DFT results

ScMnCo₄Al₂ (space group P4/mmm, tetragonal)
functional: PBEsol
frequency of the highest optical mode at q = 0 neglecting LO–TO splitting: 407 1/cm

marcasite RuP₂
functional: r2SCAN
frequency of the highest optical mode at q = 0 neglecting LO–TO splitting: 507 1/cm
relative contribution of the strongest band to the total infrared intensity: 42 %
I_IR of the most intense line: 1128 km/mol per formula unit
summed intensity of all IR-active modes per unit volume: 60.75 km/mol per Å³
strongest IR peak wavenumber: 271 1/cm

keatite (SiO₂) (space group P4₃2₁2, tetragonal)
functional: r2SCAN
frequency of the highest optical mode at q = 0 neglecting LO–TO splitting: 1244 1/cm
intensity of the strongest IR band in the 770–1250 cm⁻¹ region relative to the total IR intensity at all frequencies: 31 %
IR intensity of the strongest mode between 770 and 1250 cm⁻¹: 775 km/mol per formula unit
total IR intensity per unit volume between 770 and 1250 cm⁻¹: 47.58 km/mol per Å³
ν of the strongest IR band within 770–1250 cm⁻¹: 1102 1/cm
expt.: SiO2 (P42/mnm): highest zone-centre phonon = 966.2 cm⁻¹ (Raman)

Ba3Ti3O6(BO3)2 (space group P-62m)
functional: r2SCAN
frequency of the highest optical mode at q = 0 neglecting LO–TO splitting: 1326 1/cm

SrCo(SO₄)₂ (space group R3̄, rhombohedral)
functional: PBEsol+U
frequency of the highest optical mode at q = 0 neglecting LO–TO splitting: 1142 1/cm
strongest IR peak wavenumber: 1070 1/cm
relative contribution of the strongest band to the total infrared intensity: 52 %
I_IR of the most intense line: 3739 km/mol per formula unit
summed intensity of all IR-active modes per unit volume: 51.29 km/mol per Å³

RbPrS₂ (space group R3̄m, rhombohedral)
functional: r2SCAN+rVV10
frequency of the highest optical mode at q = 0 neglecting LO–TO splitting: 259 1/cm
Raman shift of the most intense peak: 207 1/cm
dS/dΩ of the strongest Raman line with ω > 50 cm⁻¹: 298.5 10⁻⁹ per cm and steradian
area of the dominant Raman line normalised to that of the whole spectrum: 83 %
total Raman scattering efficiency above 50 cm⁻¹ (excluding LO modes): 360.7 10⁻⁹ per cm and steradian

BaIrF₆ (space group R3̄, rhombohedral)
functional: r2SCAN
frequency of the highest optical mode at q = 0 neglecting LO–TO splitting: 612 1/cm

Cu₃CoAl₂O₆ (space group P6₃/mcm, hexagonal)
functional: r2SCAN+U
frequency of the highest optical mode at q = 0 neglecting LO–TO splitting: 787 1/cm
relative contribution of the strongest band to the total infrared intensity: 68 %
I_IR of the most intense line: 4262 km/mol per formula unit
summed intensity of all IR-active modes per unit volume: 53.04 km/mol per Å³
strongest IR peak wavenumber: 547 1/cm

Ni2In-type MnCoSi
functional: r2SCAN
frequency of the highest optical mode at q = 0 neglecting LO–TO splitting: 410 1/cm
bulk modulus under hydrostatic pressure: 166 GPa

Bi₄Ti₃O₁₂ (space group R3̄, rhombohedral)
functional: r2SCAN+U
frequency of the highest optical mode at q = 0 neglecting LO–TO splitting: 766 1/cm

tetragonal BaMoO₄
functional: r2SCAN
frequency of the highest optical mode at q = 0 neglecting LO–TO splitting: 908 1/cm
wavenumber of the most intense Raman band in the 700–1400 cm⁻¹ region: 908 1/cm
Raman efficiency of the most intense line between 700 and 1400 cm⁻¹: 246.2 10⁻⁹ per cm and steradian
Raman area ratio A_peak/A_total (strongest peak within 700–1400 cm⁻¹ over full spectrum): 32 %
total Raman scattering efficiency in the 700–1400 cm⁻¹ range (excluding LO modes): 344.5 10⁻⁹ per cm and steradian
expt.: highest zone-centre phonon = 892 cm⁻¹ (spontaneous Raman)

TaReO₆ (space group P1, triclinic)
functional: r2SCAN+rVV10
frequency of the highest optical mode at q = 0 neglecting LO–TO splitting: 1044 1/cm
wavenumber of the most intense Raman band in the 120–400 cm⁻¹ region: 182 1/cm
Raman efficiency of the most intense line between 120 and 400 cm⁻¹: 442.3 10⁻⁹ per cm and steradian
Raman area ratio A_peak/A_total (strongest peak within 120–400 cm⁻¹ over full spectrum): 15 %
total Raman scattering efficiency in the 120–400 cm⁻¹ range (excluding LO modes): 1313.1 10⁻⁹ per cm and steradian

CuAl₂S₄ (space group Fd3̄m, cubic)
functional: r2SCAN
frequency of the highest optical mode at q = 0 neglecting LO–TO splitting: 414 1/cm

ScRu₄Ga₄ (space group I4/mmm, tetragonal)
functional: r2SCAN
frequency of the highest optical mode at q = 0 neglecting LO–TO splitting: 293 1/cm
frequency of the lowest-lying optical mode: -58 1/cm

Ca2TiO4 (space group Fd-3m)
functional: r2SCAN+U
frequency of the highest optical mode at q = 0 neglecting LO–TO splitting: 739 1/cm
relative contribution of the strongest band to the total infrared intensity: 61 %
I_IR of the most intense line: 3975 km/mol per formula unit
summed intensity of all IR-active modes per unit volume: 68.86 km/mol per Å³
strongest IR peak wavenumber: 582 1/cm

YHf2Cu2 (space group I4/mmm)
functional: r2SCAN
frequency of the highest optical mode at q = 0 neglecting LO–TO splitting: 162 1/cm
frequency of the lowest-lying optical mode: 74 1/cm
in-phase vibration frequency of Y and its periodic replicas: 103 1/cm

BaPd₃Sb₄ (space group Cmcm, orthorhombic)
functional: r2SCAN
frequency of the highest optical mode at q = 0 neglecting LO–TO splitting: 189 1/cm
frequency of the lowest-lying optical mode: 22 1/cm
in-phase vibration frequency of Ba and its periodic replicas: 56 1/cm

CsYMgS3 (space group Cmcm)
functional: r2SCAN+rVV10
frequency of the highest optical mode at q = 0 neglecting LO–TO splitting: 420 1/cm
strongest IR peak wavenumber: 193 1/cm
relative contribution of the strongest band to the total infrared intensity: 26 %
I_IR of the most intense line: 570 km/mol per formula unit
summed intensity of all IR-active modes per unit volume: 12.89 km/mol per Å³

MnAl6 (space group Cmcm)
functional: r2SCAN
frequency of the highest optical mode at q = 0 neglecting LO–TO splitting: 449 1/cm
frequency of the lowest-lying optical mode: 87 1/cm
phonon ω_rms: 264 1/cm

SnSbP (space group Pbam, orthorhombic)
functional: r2SCAN+rVV10
frequency of the highest optical mode at q = 0 neglecting LO–TO splitting: 321 1/cm
strongest IR peak wavenumber: 292 1/cm
relative contribution of the strongest band to the total infrared intensity: 45 %
I_IR of the most intense line: 278 km/mol per formula unit
summed intensity of all IR-active modes per unit volume: 7.38 km/mol per Å³